{"compound": "Ba2LaAl3O9", "space_group": "P-3m1, trigonal", "method": "DFT (LDA)", "ρ [g/cm^3]": 6.297, "mean nearest-neighbor separation [Å]": 2.067, "unit cell dimension a [Å]": 5.421, "cell length c [Å]": 6.615, "average Al-site bond length (6 nearest neighbors) [Å]": 1.915}
{"compound": "Bi2Pd", "space_group": "I4/mmm", "system": "-2.4% biaxial strain in the (001) plane", "method": "DFT (LDA)", "V/N [A^3/atom]": 23.5, "measured": "unstrained Bi2Pd (I4/mmm): volume 24.46 Å³/atom (diffraction)"}
{"compound": "MnNiAgCd", "space_group": "P4mm", "method": "DFT (PBE)", "ΔEf [eV/atom]": 0.23}
{"compound": "delafossite CuAlO2", "space_group": "R-3m, rhombohedral", "system": "(0001) biaxial strain, ε = +1.2%", "method": "DFT (LDA)", "theoretical Eg [eV]": 1.99}
{"compound": "Sc4AlN5", "space_group": "R-3m", "method": "DFT (PBEsol)", "ΔEf [eV/atom]": -1.89}
{"compound": "cubic SrTiO3", "space_group": "Pm-3m", "system": "+2% biaxial strain in the (110) plane", "method": "PBE0", "theoretical Eg [eV]": 3.81, "measured": "unstrained SrTiO3 (Pm-3m): band gap 3.2 eV (298 K)"}
{"compound": "L10 NiFe", "space_group": "P4/mmm", "system": "+5.4% shear strain between [110] and [001]", "method": "DFT (LDA)", "theoretical Eg [eV]": 0.00}
{"compound": "W5Mo3", "space_group": "P2, monoclinic", "system": "at 16 GPa", "method": "rSCAN", "theoretical Eg [eV]": 0.00}
{"compound": "LiCa4GaAs4", "space_group": "Cm, monoclinic", "system": "+2.4% uniaxial deformation along [001]", "method": "DFT (PBE)", "strain energy Es [meV atom⁻¹]": 1.865, "axial stress under uniaxial loading (tensile positive) [GPa]": 1.036}
{"compound": "cubic perovskite LaTiO3", "system": "(001) biaxial strain, ε = +2.4%", "method": "optB88-vdW", "V/N [A^3/atom]": 12.7, "measured": "unstrained LaTiO3 (Pm-3m): volume 12.05 Å³/atom (diffraction)"}
{"compound": "HgZn3Se2Te2", "space_group": "Pmm2", "system": "+0.5% biaxial strain in the (001) plane", "method": "DFT (r2SCAN)", "distance from mercury to the furthest atom in its first coordination sphere [Å]": 2.799, "(001) out-of-plane strain [%]": -0.612}
{"compound": "Ge3Si2C", "space_group": "P3m1, trigonal", "system": "-1.5% (0001) biaxial strain, out-of-plane dimension fixed", "method": "DFT (PBE)", "mean nearest-neighbor separation [Å]": 2.197, "shortest Ge–neighbor distance in the first coordination shell [Å]": 2.002, "distance from germanium to the furthest atom in its first coordination sphere [Å]": 2.430}